Computed values

## LaPo in Fm-3m, neutral Po vacancy, 32-atom cell, Po-rich
BEEF-vdW results
remark: doubtful: it includes the strain energy of another functional's geometry
E_form: 3.40 eV

## In2 Se1 Te1 in R3̄m
HSE results
remark: doubtful: it includes the strain energy of another functional's geometry
formation enthalpy: -0.39 eV/atom

## Ag1 Ba1 Te3 V1 (001) in P2₁/m, 9.5 Å thick layer
HSE results
remark: doubtful: it includes the strain energy of another functional's geometry
surface energy γ: 0.34 J m-2

## Fe1 La2 Li1 O6 in R3̄, Re_Fe defect, 1 of 4 replaced
DD-r²SCANH results
remark: not the ground state
total spin magnetic moment of the cell: 7 Bohr magnetons
maximum atom-resolved spin moment: 2.775 Bohr magnetons

## Sb2 Se1 in P3̄m1, neutral Bᵢ defect, Sb-rich environment, 36 atoms per supercell
rVV10 results
E_form: 2.39 eV

## Hg5ZnS6 in P3m1, Ag substituting for Hg (site 2 of 5), 1 in 20
r²SCAN results
unit-cell parameter a: 4.099 Å
unit cell dimension c: 20.38 Å
avg. dopant–NN distance (4 neighbors): 2.494 Å
volume change per atom: -0.706 %

## LaVO4 in P21/c, As substituting for V, 1 in 4
GW (G0W0@r²SCAN) results
theoretical largest energy gap near the Fermi level: 6.092 eV
theoretical occupied-unoccupied gap: 6.092 eV
experiment: undoped LaVO4 (monoclinic monazite, P21/c): band gap = 3.5 eV (powder)

## Ba2 La1 O6 Sb1 in C2/m, Bi_Sb defect, 1 of 4 replaced
HSE results
theoretical largest energy gap near the Fermi level: 4.041 eV
theoretical occupied-unoccupied gap: 4.041 eV

## Al1 Au1 Cu1 in Ama2, neutral Vac_Cu defect, 36-atom supercell
EV93 results
electronic density of states near the Fermi level (within about 0.4 eV): 0.267 states/eV per atom

## Au1 Ca1 Zn3 in C2/c, neutral Vac_Au defect, 30-atom cell, chemical potentials of the pure elements
PET-OMat-S (machine-learned potential) results
E_form: 1.52 eV

## In1 O4 Ta1 in C2/m, Hf_Ta defect, 1 of 6 replaced
GGA-PBEsol results
total spin magnetic moment of the cell: 0.999 Bohr magnetons
maximum atom-resolved spin moment: 0.333 Bohr magnetons

## Al3 Mn1, thin (100)-oriented layer, thickness ~9 Å, In replacing the outermost Al atoms
DFT-LDA results
remark: doubtful
net magnetic moment μ: 0.15 μ_B/atom

## FeNiCu2 in P4mm, (110) surface, 7.1 Å film
DFT-LDA results
electronic density of states near the Fermi level (within about 0.2 eV): 0.855 states/eV per atom
spin polarisation of the electronic states near the Fermi level: -51.38 %
maximum atom-resolved spin moment: 2.814 Bohr magnetons

## V2MoAu, (100) film, about 9 Å thick (on the ordered crystal's own axes)
r²SCAN results
remark: doubtful: the cells may be in different spin or electronic states, so their differences needn't come from the stated change
vacuum work function: 4.02 eV

## SrGeF6 in R-3m, (11-20) surface, 3.6 Å film
DFT-LDA results
ionization potential (IP): 9.33 eV

## Cs2 F6 Ru1 Tl1 in Fm3̄m
GGA-PBEsol results
average volume per atom: 19.6 Å³ per atom

## Al1 Co2 Ir1 (110) in P4/mmm, 3.7 Å thick layer
r²SCAN+rVV10 results
net magnetic moment μ: 1.15 μ_B/atom

## Ag4 Al7 Cu2 In1 in Pm, two solute atoms near each other
r²SCAN+SOC results
electronic density of states near the Fermi level (within about 0.4 eV): 0.321 states/eV per atom

## S1 Se3 Zn4 in Amm2
HSE results
unit-cell parameter a: 3.983 Å
lattice parameter b: 7.967 Å
unit cell dimension c: 11.26 Å

## Fe2 Ge7 Y3 in P2/m, Si_Ge defect (site 4 of 4), 1 of 14 replaced
r²SCAN+rVV10 results
electronic density of states near the Fermi level (within about 0.4 eV): 0.531 states/eV per atom

## CrB-type ScSi, Ru_Si defect, 1 of 14 replaced
r²SCAN results
electronic density of states near the Fermi level (within about 0.4 eV): 0.553 states/eV per atom

## Ag3 In8 Zn1 in Pm3̄m
GGA-PBEsol results
electronic density of states near the Fermi level (within about 0.4 eV): 0.389 states/eV per atom

## Au1 Ga1 Zr4 in P4/mcc, neutral Vac_Zr defect, 24-atom supercell
HSE results
electronic density of states near the Fermi level (within about 0.4 eV): 0.828 states/eV per atom

## In4 Mg5 Pd4 in I4/m
SevenNet-0 (machine-learned potential) results
c44: 17.15 GPa
Poisson's ratio ν_H in the Hill approximation: 0.418
longitudinal sound velocity v_l (polycrystalline): 3.182 km/s
polycrystalline shear wave velocity: 1.195 km/s
Debye temperature (elastic): 147.7 K